PET-OMAD-S (machine-learned potential) run on Al2CaGa2 (space group P-3m1) (remark: without LO-TO splitting) finished: highest zone-center phonon = 258 cm-1
DFT-PBEsol run on 2H-copper gallium oxide (space group P6_3/mmc) (remark: without LO-TO splitting) finished: highest zone-center phonon = 749 cm-1 [lab value: CuGaO2 (rhombohedral delafossite, R-3m): highest zone-centre phonon 729 cm⁻¹ (Raman spectroscopy)]